Computed values

hybrid DFT (HSE06) gives DyAlO3 (Pnma) (remark: 4f levels left out) a calculated least direct gap of 7.46 eV.
r2SCAN+rVV10 predicts that CdInSbTe (Pca21) has a formation energy of -0.34 eV per atom.
r2SCAN+rVV10 predicts that Sr₃Lu₄O₉ (R32) has a net magnetic moment of 0.00 μB per atom.
DFT (r2SCAN) predicts that the (112) facet of Zr₄Ga₃Ge (Pmm2) has a surface energy of 1.84 J/m².
DFT (r2SCAN) gives Ti₄V₃ (P2₁/m) a root-mean-square Fermi velocity of 1.95 10⁵ m/s, a plasma frequency along a of 2.47 eV, a plasma frequency along b of 2.10 eV and a plasma frequency along c of 2.23 eV.
r2SCAN+rVV10 gives Sr4LaTe5 (I4/m) a net magnetic moment of 0.00 μB per atom.
hybrid DFT (HSE06) predicts that ZnAlPSe (R3m) has a calculated band gap of 2.93 eV.
DFT (r2SCAN) gives the (021) facet of InAlO₃ (Pnma) a surface energy of 1.64 J/m².
HSE06 with spin-orbit coupling where it matters, at 300 K gives BeGeP₂ (I-42d) (carriers: holes) a density-of-states mass of the holes in HSE06 of 0.63 mₑ.
hybrid DFT (HSE06) gives Ag₃Te₂S (Cmcm) a calculated band gap of 0.00 eV.
DFT (r2SCAN) predicts that Dy6IrSe5 (C2/m) has a plasma energy in r2SCAN of 2.13 eV, a resistivity at 300 K of a square wire 8 nm wide in r2SCAN of 134.8 μΩ cm, a phonon-limited resistivity at 77 K by Ziman's formula of 26.23 μΩ cm, a Drude lifetime of the electrons at 300 K in r2SCAN of 8.5 fs, a rise of the phonon-limited resistivity with temperature at 300 K in r2SCAN of 0.345 % per K and a ratio of the highest to the lowest resistivity by direction in r2SCAN of 1.82.
r2SCAN+rVV10 predicts that the (211) facet of SbTe₃ (P4/mmm) has a surface energy of 0.30 J/m².
HSE06+D3 gives CdIn₄Sb₄S (R3m) a volume of 31.8 Å³ per atom.
Boltzmann equation in r2SCAN gives thorite (ThSiO₄) a share of the lattice thermal conductivity that is tunnelling between modes at 300 K by the Boltzmann equation in r2SCAN of 2.00 %, a ratio of the best direction's lattice thermal conductivity to the worst's at 300 K by the Boltzmann equation in r2SCAN of 1.25, a lattice thermal conductivity in its worst direction at 300 K by the Boltzmann equation in r2SCAN of 14.17 W/(m K), a mean width of the phonons, as a share of their frequency, at 300 K by the Boltzmann equation in r2SCAN of 0.90 % and a mean lattice thermal conductivity in r2SCAN at 300 K of 15.4 W/(m K).
DFT (r2SCAN) gives BaSn₂P₂ (R-3m) an electron mass in the lightest direction of 0.24 mₑ, an electron mass in the heaviest direction of 0.96 mₑ, a density-of-states mass of the electrons of 0.88 mₑ, an electrons' distance to the next band at their edge of 0.98 eV, an electrons' least distance to the next band, among the states near their edge of 0.58 eV and a distance from the electrons' edge to the other spin's of 0.00 eV.
r2SCAN+rVV10 gives the (101) surface of NdPdBi2 (P4/nmm) a surface energy of 0.92 J/m².
DFT (r2SCAN) predicts that Rh5Sn (Cmmm) has a formation energy of -0.15 eV per atom.
hybrid DFT (HSE06) predicts that InSn₂I₅ (I4/mcm) has a complexity factor of the electrons in HSE06 of 4.5, an electron mass in HSE06, in the lightest direction of 0.22 mₑ, a least vertical distance from the electrons' band to the next, near its edge, in HSE06 of 0.59 eV, an assured complexity factor of the electrons in HSE06 of 3.7, an assured density-of-states mass of the electrons in HSE06 of 0.76 mₑ and a least vertical distance from the electrons' band to the next, near its edge, in HSE06, up to 5 eV of 0.59 eV.
r2SCAN+rVV10 gives BaAg2GeTe4 (I222) a shear modulus of 13 GPa and a Young's modulus of 33 GPa.
r2SCAN+rVV10 predicts that the (221) surface of La3AlO6 (Cmc21) (remark: may be polar) has a surface energy of 1.19 J/m².
r2SCAN+rVV10 predicts that the (012) facet of Ge₂TeS (Pm) has a surface energy of 0.40 J/m².
Boltzmann equation in r2SCAN predicts that Na₂ZnSnO₄ (Pc) (temperature: 300, grain: 20) has a mean lattice thermal conductivity at 300 K by the Boltzmann equation in r2SCAN of 6.72 W/(m K), a lattice thermal conductivity in its worst direction at 300 K by the Boltzmann equation in r2SCAN of 5.71 W/(m K), a ratio of the best direction's lattice thermal conductivity to the worst's at 300 K by the Boltzmann equation in r2SCAN of 1.31, a mean width of the phonons, as a share of their frequency, at 300 K by the Boltzmann equation in r2SCAN of 1.88 %, a share of the lattice thermal conductivity that is tunnelling between modes at 300 K by the Boltzmann equation in r2SCAN of 4.35 % and a mean lattice thermal conductivity in r2SCAN at 300 K in grains of 20 nm of 2.82 W/(m K).
DD-r2SCANH with spin-orbit coupling gives low-temperature monoclinic BiPO₄ a calculated band gap of 5.60 eV. Experimentally, it has a band gap of 4.49 eV (powder, diffuse reflectance).
r2SCAN+rVV10 predicts that Zn₂Si₂AsP₃ (C2) has a volume of 19.3 Å³ per atom.